{"formula": "HfZrRuN3", "sg": "P21/m", "case": "on the lattice of HfZrNbN3", "xc": "LDA", "calculated band gap [eV]": 0.00}
{"formula": "HfZrGe2O8", "sg": "Pm", "xc": "HSE06", "calculated band gap [eV]": 5.65}
{"formula": "NaLiV2O4", "sg": "P-3m1", "xc": "r2SCAN", "calculated band gap [eV]": 0.89}
{"formula": "TaNb3As2Bi2", "sg": "Pmm2", "case": "+1.5% uniaxial strain along [001]", "xc": "WC", "calculated band gap [eV]": 0.00}
{"formula": "Cd2SeSO8", "sg": "Amm2", "xc": "HSE06", "calculated band gap [eV]": 4.17}
{"formula": "CaSrTi2O6", "sg": "Pmm2", "xc": "r2SCANh", "calculated band gap [eV]": 3.30}
{"formula": "InGa3TeSe3", "sg": "P3m1", "case": "-0.75% biaxial strain in the (0001) plane", "xc": "PBE0", "calculated band gap [eV]": 1.96}
{"formula": "As3Al2N2P3", "sg": "R3m", "case": "at 2.5 GPa", "xc": "LAK", "calculated band gap [eV]": 0.00}
{"formula": "CdMgAuSn", "sg": "F-43m", "xc": "revPBE", "calculated band gap [eV]": 0.00}
{"formula": "InGa2N3", "sg": "P63mc", "case": "-1% biaxial strain in the (0001) plane", "xc": "HSE06@PBE", "calculated band gap [eV]": 1.50}
{"formula": "rock-salt BaTe", "sg": "Fm-3m", "xc": "PBE+D3(BJ)", "calculated band gap [eV]": 1.53}
{"formula": "B20 cobalt monogermanide", "sg": "P213", "case": "at 4 GPa", "measured": "CoGe (P213) at ambient pressure: band gap 0 eV (metallic, no gap)", "xc": "PBEsol", "calculated band gap [eV]": 0.00}